Simulation summary

| crystal | space group | system | measured | theory | remark | result |
|---|---|---|---|---|---|---|
| Na6CS | P-6m2 | - | - | DFT (PBEsol) | - | formation energy from the elements 0.1 eV atom⁻¹ |
| hexagonal In2Tl | P6/mmm | - | - | DFT (PBE) | doubtful: differences from other cells or methods may come from unequal k-meshes, smearings or other settings; without LO-TO splitting | highest-frequency Γ mode without LO–TO splitting 100 cm⁻¹ |
| monoclinic Zn5HgTe6 | Cm | - | - | WC | doubtful: it includes the strain energy of another functional's geometry | formation energy from the elements -0.4 eV atom⁻¹ |
| cubic ZnCo3C | Pm-3m | - | - | SevenNet-0 (machine-learned potential) | - | bulk modulus B 206 GPa |
| InTe | - | sheet | - | PBE0@PBE | - | calculated bandgap 2.9 eV |
| rhombohedral SnSiGe2 | R3m | (0001)-plane biaxial strain: +2% | - | DFT-LDA | - | calculated bandgap 0.0 eV |
| rhombohedral Zn6Sb3As | R-3m | - | - | MACE-MPA-0 (machine-learned potential) | - | average volume per atom 25 Å³ per atom |
| tetragonal BiPbPd | I4mm | - | - | r2SCAN meta-GGA | - | calculated bandgap 0.0 eV |
| cubic PtGeAs | F-43m | - | - | DFT (PBE) | - | formation energy from the elements -0.3 eV atom⁻¹ |
| SrPbGe2O6 | P4/mmm | +2.25% uniaxial strain along [001], other dimensions held | - | r2SCAN meta-GGA | - | calculated bandgap 0.0 eV |
| LiCdPO4 | Pnma | -2.25% uniaxial strain along [100] | - | HSE06@PBE | - | calculated minimum vertical band gap 5.197 eV |
| rock-salt yttrium bismuthide | - | - | - | r2SCAN meta-GGA | - | electronic density of states near the Fermi level (within about 0.2 eV) 0.114 states/eV per atom |
| ZrS2 (zirconium(IV) sulfide) | - | free-standing 2D crystal | - | DFT-LDA | - | mean in-plane stiffness (2D Young's modulus) 80.32 N/m |
| cubic NbBaO3 | - | (001)-plane biaxial strain: -2% | - | DFT (PBEsol) | - | calculated bandgap 0.0 eV |
| hexagonal Mn3Rb2CsF9 | P6_3/mmc | - | - | r2SCAN meta-GGA | - | largest on-site spin moment 4.600 Bohr magnetons |
| orthorhombic Sn3C2Ge | C222_1 | - | - | MACE-MPA-0 (machine-learned potential) | - | average volume per atom 20 Å³ per atom |
| tetragonal NiCoGeSi | P4mm | - | - | DFT (PBEsol) | - | average volume per atom 12 Å³ per atom |
| tetragonal NbTi3ZrN5 | I4mm | (001)-plane biaxial strain: -1.2% | - | CHGNet 0.3.0 (machine-learned potential) | - | E_strain 3.011 meV/atom; average in-plane stress (tensile positive) -4.178 GPa |
| TmN | Fm-3m | - | - | SCAN | - | electronic density of states near the Fermi level (within about 0.2 eV) 2.192 states/eV per atom; average vF 1.053 10⁵ m/s; spin polarization around the Fermi energy -98.42 %; largest on-site spin moment 1.789 Bohr magnetons |
| tetragonal Mn2ReCSn | P4/mmm | (001)-plane biaxial strain: +0.5% | - | PW91 | - | electronic density of states near the Fermi level (within about 0.2 eV) 0.671 states/eV per atom; spin polarization around the Fermi energy -12.72 %; largest on-site spin moment 1.515 Bohr magnetons |
| orthorhombic GePN3 | Amm2 | - | - | PBE0@PBE | - | calculated bandgap 2.7 eV |
| monoclinic Al4Ga4N7P | Cm | - | - | DFT (PBE) | - | calculated bandgap 0.0 eV |
| monoclinic NbAs2 (niobium diarsenide) | C2/m | - | volume = 18.01 Å³/atom (295 K, diffraction) | PET-OMat-S (machine-learned potential) | - | average volume per atom 19 Å³ per atom |
| rhombohedral InSc4N5 | R-3m | (0001)-plane biaxial strain: +3% | - | DFT (PBEsol) | - | effective mass of electrons 0.39 m₀ |